First-principles data

## Cu2O (Pn-3m)
DFT (PBEsol) results
calculated smallest valence-to-conduction band gap at the same k-point: 0.529 eV
expt.: band gap 2.1 eV (cuprite)

## K3GaSe3 (#14), biaxially strained by -3% in the (010) plane
DFT (PBE) results
volume: 32.1 A^3/atom

## body-centered cubic Mo
LAK results
Debye temperature from elastic wave velocities: 451.1 K
expt.: Debye temperature 450 K (bcc)

## Sn2SeTe (P4/mmm)
DFT (PBEsol) results
volume: 28.7 A^3/atom

## BP (#166)
DFT-LDA results
elastic stiffness constant C33: 417.2 GPa
elastic stiffness constant C44: 144.6 GPa

## Ge13Si (#160)
DFT (PBEsol) results
remark: doubtful: the gap is so narrow that the bands may be crossed or inverted
calculated smallest valence-to-conduction band gap at the same k-point: 0.073 eV

## WSi4C5 (R3m)
PET-OMat-S (machine-learned potential) results
volume: 11.0 A^3/atom

## ordered Al0.5Ga0.5P (#115)
GFN1-xTB (tight binding) results
isotropic shear modulus μ (Hill approximation): 33.33 GPa
E_Hill: 86.25 GPa
elastic stiffness constant C11: 119.1 GPa
elastic stiffness constant C12: 36.61 GPa
elastic stiffness constant C13: 53.58 GPa
elastic stiffness constant C33: 101.5 GPa

## ordered Ge0.25Si0.75O2 (#71), biaxially strained by +3% in the (010) plane
DFT (PBEsol) results
calculated Eg: 2.91 eV

## HfSiO4 (P2), +4.5% shear strain between [001] and [010]
DFT (PBEsol) results
remark: doubtful
directionally averaged hole effective mass (harmonic mean): 2.342 mₑ

## CoZn (P-6m2), +2.25% biaxial strain in the (0001) plane, other dimensions held
DFT (PBEsol) results
average DOS within approximately ±0.2 eV of the Fermi level: 1.161 states/eV per atom
mean Fermi velocity ⟨vF⟩: 2.516 10⁵ m/s
DOS spin polarization near EF: -64.65 %
maximum local spin moment: 1.350 μ_B
E(ε) − E(0): 12.34 meV atom⁻¹
half-trace of the in-plane stress tensor (compression negative): 7.666 GPa

## B2PN, 2D sheet, uniaxial strain of +0.8% parallel to the shortest primitive vector
HSE06 hybrid DFT results
calculated smallest valence-to-conduction band gap at the same k-point: 3.028 eV

## ordered Ge0.5Si0.5O2 (#65)
DFT (PBE) results
remark: without LO-TO splitting
highest phonon wavenumber at q = 0 (without LO–TO splitting): 846 cm^-1

## TiB (P4/mmm)
r2SCAN meta-GGA results
average DOS within approximately ±0.4 eV of the Fermi level: 0.542 states/eV per atom

## LuInGa2O6 (#8)
DFT (PBE) results
remark: doubtful: it includes the strain energy of another functional's geometry
formation energy from the elements: -2.04 eV per atom

## TaMoB4 (#187)
PET-OMat-S (machine-learned potential) results
remark: without LO-TO splitting
highest phonon wavenumber at q = 0 (without LO–TO splitting): 896 cm^-1

## ordered Cd0.5Zn0.5Te (#156), biaxially strained by -3% in the (0001) plane
DFT-LDA results
volume: 29.2 A^3/atom

## GaTe, sheet
DFT (PBEsol) results
conduction-band effective mass: 0.27 mₑ

## Ni (#225)
MEAM (force field) results
volume: 10.9 A^3/atom
expt.: volume 10.94 Å³/atom (293 K, diffraction)

## NZP-type CaTi4P6O24, under uniaxial strain of +0.75% in the [0001] direction
PET-OMAD-S (machine-learned potential) results
volume: 13.0 A^3/atom

## TiVO3 (#161)
r2SCAN meta-GGA results
maximum local spin moment: 2.129 μ_B

## ordered Mg0.25Zn0.75O (#156), under biaxial strain of -3.6% in the (0001) plane, other dimensions fixed
PBE+D3(BJ) results
conduction-band effective mass: 0.23 mₑ

## Al3B3N4P2 (Amm2)
r2SCAN+D3(BJ) results
remark: doubtful: the average over energy may be far from the value at the Fermi level itself, and can even change the other way
average DOS within approximately ±0.4 eV of the Fermi level: 0.090 states/eV per atom

## SnAl7 (#123), at the lattice parameters of GaAl7
WC results
calculated Eg: 0.00 eV